Calculated properties

Within PBE, HfMo2N3 (P-3m1) is found to have a volume per atom of 10.7 A^3/atom. Within LDA, rhombohedral As2 Na1 Sn2 (R-3m) (uniaxial strain ε = +2.4% along [1-100]) is found to have a volume per atom of 24.9 A^3/atom. When unstrained As2 Na1 Sn2 (R-3m) is measured, the volume is 25.55 Å³/atom (diffraction). Within PBEsol, CoPtNi (P3m1) is found to have a volume per atom of 12.3 A^3/atom. Within PBE, tetragonal HfO2 ((110) in-plane biaxial strain of +1.5%) is found to have a volume per atom of 11.5 A^3/atom. As measured, unstrained HfO2 (P21/c) has a volume of 11.53 Å³/atom (diffraction).